First-principles data

Task: estimate the DFT (r2SCAN) result for spinel HgIn₂S₄.
Answer: ε_elec from r2SCAN 7.71

Task: estimate the HSEsol result for Ta₃VSb₁₂O₃₂ [P1].
Answer: theoretical Eg 2.5 eV

Task: estimate the r²SCAN+rVV10 result for Sc₃TaC₃ [I4₁32].
Answer: total magnetic moment per atom 0.1 μ_B/atom

Q: What does r²SCAN+rVV10 give for KLiO [P4/nmm]?
A: The shear modulus G is 31 GPa and the Young's modulus is 78 GPa.

Task: estimate the DFT (r2SCAN) result for Mg₃Zn₂O₅ [I4/mmm].
Answer: density 4.97 g/cc, ΔE vs. competing phases 41 meV per atom and crystal binding energy relative to isolated atoms 4.63 eV per atom

Task: estimate the DFT (r2SCAN) result for Ni₇Pd₅ [C2/m].
Answer: maximum local moment m_max 1.03 μB, magnetization 0.57 T, magnitude of the spin polarization at the Fermi level 72 % and min(E_non-FM) − EFM 22 meV per magnetic atom

Q: What does DFT (r2SCAN) give for half-Heusler YPdSb?
A: The density is 7.40 g/cc, the ΔE vs. competing phases is -140 meV per atom and the crystal binding energy relative to isolated atoms is 4.83 eV per atom.

Q: What does DFT (r2SCAN) give for BaSc₃₁S₃₂ [P4mm]?
A: The theoretical Eg is 0.0 eV.

Task: estimate the hybrid DFT (HSE06) result for InTe [P63/mmc].
Answer: theoretical direct band gap 1.13 eV and theoretical Eg (with SOC) 1.01 eV
In experiments on InTe (P63/mmc), the band gap is 1.8 eV (film, 2 layers, scanning tunnelling spectroscopy) and the band gap is 2.1 eV (film, 1 layer, scanning tunnelling spectroscopy).

Q: What does DFT (r2SCAN) give for ZnIn14TcO24 [P-1] (remark: the magnetic order is undecided)?
A: The maximum local moment m_max is 1.78 μB, the magnetization is 0.07 T and the min(E_non-FM) − EFM is 0.0 meV per magnetic atom.

Q: What does DFT (r2SCAN) give for Ir2ZnAl2 [P-3m1]?
A: The formation enthalpy is -0.6 eV per atom.

Task: estimate the r²SCAN+U result for BaPb₂F₆ [I4/mmm].
Answer: bulk modulus K 71 GPa

Q: What does BEEF-vdW, on RPBE's structures give for PdIrO₄ (101̄) [P2/m] (slab: large)?
A: The BEEF-vdW-computed energy of adsorption for OH is 0.95 eV.

Q: What does HSEsol give for Ag15Cd8InSi8Se24S8 [P1]?
A: The volume is 24 Å³/atom.

Task: estimate the r²SCAN+rVV10 result for KSnAs [P-3m1] (face: (0 0 1)) (remark: with most of the surface rearranged).
Answer: mean surface energy of the equilibrium morphology 0.53 J m-2, area fraction of the dominant facet family in the Wulff shape 42 %, flatness of the minimum-surface-energy crystal shape 1.16, elongation of the equilibrium crystal habit 1, degree of sphericity of the equilibrium crystal habit 0.96 and E_form (5 nm NP) -0.353 eV per atom

Task: estimate the r²SCAN+rVV10 result for Pt3Sn4Se4 [P1].
Answer: shear modulus G 41 GPa and Young's modulus 104 GPa

Task: estimate the DFT (r2SCAN) result for Si₃O₃N₂ (010) [Cc].
Answer: surface energy γ 2.2 J m-2

Q: What does DFT (r2SCAN) give for Pt₅Si₃ (111) [Pbam]?
A: The surface energy γ is 1.2 J m-2.

Q: What does r²SCAN+rVV10 give for Rb₃Zr₈W₄₄Bi₈ [P4/mmm] (non-spin-polarized)?
A: The theoretical Eg is 0.0 eV.

Q: What does DFT (r2SCAN) give for VMo₂Si₆ (011) [Immm]?
A: The surface energy γ is 2.4 J m-2.

Task: estimate the DFT (r2SCAN) result for Mn₈Co₁₃Sb₈ [R3m].
Answer: shear modulus G 82 GPa and Young's modulus 211 GPa

Task: estimate the r²SCAN+rVV10, without spin-orbit coupling, averaged at 300 K, over all directions result for rock salt LiI.
Answer: ⟨mh*⟩ 1.04 mₑ

Task: estimate the hybrid DFT (HSE06) result for Ca₃Mg₂As₂Te₂ [P3̄m1].
Answer: theoretical direct band gap 2.66 eV and theoretical Eg (with SOC) 1.77 eV

Q: What does the study of adsorption in HSE06+D4 (starting from r²SCAN+rVV10's structures) give for Ag₂AlF₅ (001) [Immm] (slab: large)?
A: The adsorption energy E_ads of CO calculated using HSE06 with the D4 dispersion correction is -0.50 eV.